First-principles data

| compound | space group | system | theory | result | experiment |
|---|---|---|---|---|---|
| monoclinic Ag3Mg8Al3S14 | P21 | - | HSE06, on the structure from HSEsol, of the electrons alone, at long wavelengths | refractive index in HSE06 2.049; birefringence in HSE06 0.032 | - |
| monoclinic Na2CoO3 | C2/m | - | r2SCAN+U | volume 10.1 Å³ per atom | - |
| tetragonal Hf3WOs4 | I4/mmm | - | r2SCAN | density 18.64 g/cm³; energy above competing phases 176 meV/atom; cohesive energy 7.85 eV/atom; states at Fermi level 0.73 per eV per atom | - |
| tetragonal ZnGaBS4 | I-4 | - | r2SCANh | theoretical band gap 3.03 eV | - |
| NdTl | Pm-3m | - | r2SCAN | density 9.85 g/cm³; states at Fermi level 0.608 per eV per atom | - |
| triclinic MoTe4Br | P-1 | - | rev-vdW-DF2 | volume 30.2 Å³ per atom | - |
| AlNb3O6 | P63/mcm | - | r2SCAN | density 6.11 g/cm³; energy above competing phases 36 meV/atom; cohesive energy 6.71 eV/atom | - |
| BiTiOsO6 | P312 | - | r2SCAN | volume 12.8 Å³ per atom | - |
| orthorhombic CaO6 | Fddd | - | r2SCAN | volume 11.9 Å³ per atom | - |
| II-Ni4Nb2O9 | - | - | r2SCAN+U | theoretical band gap 2.83 eV | - |
| tetragonal Ba2FeTeO6 | I4/mmm | - | r2SCAN+U | density 6.68 g/cm³ | - |
| YNiC2 | Cc | - | r2SCAN | shear modulus 98 GPa; Young's modulus 246 GPa | - |
| rhombohedral Ra3Nb2O8 | R-3m | - | r2SCAN+rVV10 | volume 18.2 Å³ per atom | - |
| hexagonal CaHg2 | P6/mmm | - | r2SCAN | density 9.69 g/cm³; energy above competing phases -37 meV/atom; cohesive energy 1.53 eV/atom; states at Fermi level 0.42 per eV per atom | - |
| tetragonal Rb2AgAuC4 | I4/mmm | - | DD-r2SCANH with spin-orbit coupling | theoretical band gap 4.14 eV | - |
| orthorhombic Cs2AuAs | Cmcm | - | r2SCAN | formation energy -0.62 eV per atom | - |
| cubic YPd2Sb | Fm-3m | (111)-oriented surface | r2SCAN | surface energy 1.04 J/m² | - |
| LiScRh2 | Fm-3m | - | PBE | formation energy -0.58 eV per atom | - |
| triclinic H2SeO3 | P-1 | - | r2SCAN+D4 | volume 11.2 Å³ per atom | - |
| cubic BN | - | - | r2SCANh | theoretical least direct gap 10.50 eV; density 3.53 g/cm³ | density = 3.5 g/cm³ (cubic, 298 K); BN (hexagonal (layered), P63/mmc): smallest direct gap = 6.42 eV (film, 300 K, photocurrent excitation spectroscopy) |
| hexagonal EuAgBi | P63/mmc | - | r2SCAN | largest atomic moment 6.94 μB; magnetisation 0.95 T; size of the spin polarisation at Fermi level 96 %; lead of parallel spins over the best other order 5 meV per magnetic atom | - |
| hexagonal LaNiIn | P-62m | - | r2SCAN | formation energy -0.50 eV per atom | - |
| orthorhombic AgSe2 | Pnnm | - | r2SCAN | net magnetic moment 0.00 μB per atom | - |
| cubic Mn2CoGa | F-43m | transition: Curie | PBE linear response, mean field | mean-field Curie temperature by linear response 1161 K | - |